Simulation summary

Hf2Ni2AlAs (space group I-42d) | PBEsol | computed band-gap energy: 0.4 eV
CuPt7 (space group Fm-3m), at 5 GPa | r2SCAN | a: 7.765 Å | density ρ: 20.27 g cm⁻³ | average nearest-neighbor distance ⟨d_NN⟩: 2.745 Å | minimum distance from Cu to its nearest neighbors: 2.745 Å | longest Cu bond length in the first coordination shell: 2.745 Å | (V − V_0)/V_0: -1.804 %; vs observed: CuPt7 (Fm-3m) at ambient pressure: a = 7.789 Å (diffraction); CuPt7 (kitagohaite, Ca7Ge type, Fm-3m) at ambient pressure: density = 19.958 g/cm³ (calculated from X-ray cell)
Cu4Ge (space group P4/nbm) | r2SCAN | E_form: 0.2 eV atom⁻¹
WHfO5 (space group C2/m), +0.5% uniaxial strain along [001] | PBEsol | hole effective mass (harmonic mean over directions): 2.174 m_e | E_strain: 0.135 meV per atom | stress along the uniaxial loading direction (positive for tension): 0.697 GPa
Zn2Cd3S3Se2 (space group R3m) | TPSS (remark: doubtful: it includes the strain energy of another functional's geometry) | E_form: -0.6 eV atom⁻¹
BiInPd2Zr2 (space group I-42d) | PET-OMAD-S (machine-learned potential) | E_form: -0.6 eV atom⁻¹
ZrMnY2S6 (space group R3), +1.6% biaxial strain in the (10-10) plane | HSE06 | unit cell dimension c: 18.16 Å | density ρ: 3.675 g cm⁻³ | average nearest-neighbor distance ⟨d_NN⟩: 2.576 Å | minimum distance from Zr to its nearest neighbors: 2.519 Å | longest Zr bond length in the first coordination shell: 2.634 Å | (10-10) out-of-plane strain: -1.575 %
Zn3Cd2MgS6 (space group P3m1), -1% biaxial strain in the (11-20) plane | evGW@r2SCAN | computed direct gap E_g,dir: 3.082 eV
TiMnCo4 (space group F-43m) | MACE-MPA-0 (machine-learned potential) (remark: without LO-TO splitting) | highest phonon wavenumber at q = 0 (without LO–TO splitting): 357 cm-1
SnGe3Pb6 (space group I-4m2), +3% biaxial strain in the (001) plane, other dimensions held | BLYP | computed band-gap energy: 0.0 eV
BiCo3O8 (space group R-3m), at 20 GPa | revTPSS | net magnetization: 0.2 μ_B/atom
Ag3Co3W2 (space group Amm2), +0.75% shear strain between [100] and [001] | PBEsol | density of electronic states g(E) within roughly 0.2 eV on either side of the Fermi level: 1.020 states/eV per atom | E_strain: 0.132 meV per atom | shearing stress: 0.398 GPa
Ni2CoRu (space group Imm2), +1.5% uniaxial strain along [001] | PBEsol | a: 2.503 Å | lattice constant b: 8.149 Å | unit cell dimension c: 4.446 Å | density ρ: 10.16 g cm⁻³ | average nearest-neighbor distance ⟨d_NN⟩: 2.496 Å | minimum distance from Co to its nearest neighbors: 2.493 Å
WPd4 (space group I4/m) | EAM (force field) (remark: without LO-TO splitting) | highest phonon wavenumber at q = 0 (without LO–TO splitting): 178 cm-1
Nb4SSe6Te (space group Cm) | r2SCAN+D3(BJ) | density ρ: 6.157 g cm⁻³ | average nearest-neighbor distance ⟨d_NN⟩: 2.573 Å | a: 26.56 Å | lattice constant b: 3.471 Å | unit cell dimension c: 6.018 Å | β angle of the conventional unit cell: 102.3 deg
Ni8Co2MnFe (space group P-31m) | PBEsol | net magnetization: 1.1 μ_B/atom
MnLi2Cl4 (space group I-4) | LDA+U | net magnetization: 0.7 μ_B/atom
C2H14F4O5SZr (space group P-1) | r2SCAN+D3(BJ) (remark: doubtful) | hole effective mass (harmonic mean over directions): 7.758 m_e
IrCoTa (space group Cmmm) | PBEsol | V/N: 14 Å³/atom
Sb8S9 (space group R-3m) | SevenNet-l3i5+D3(BJ) (machine-learned potential) | incompressibility: 51 GPa
ZrPbSi2O7 (space group C2), on the lattice of CaZrSi2O7 | HLE16 (remark: doubtful) | electron effective mass: 5.21 m_e
MgGeIn2Ga2O8 (space group Cm) | r2SCAN | E_form: -1.9 eV atom⁻¹
Ti7Pb (space group I4/mmm) | SCAN | computed band-gap energy: 0.0 eV
Mn3NbHf2 (space group R-3m) | PBEsol | elastic stiffness constant C13: 145.9 GPa | elastic stiffness constant C33: 296.9 GPa | elastic stiffness constant C44: 48.88 GPa | largest local spin magnetic moment μ_spin: 0.868 Bohr magnetons | VRH Poisson's ratio: 0.362 | longitudinal sound velocity v_l (polycrystalline): 4.781 km/s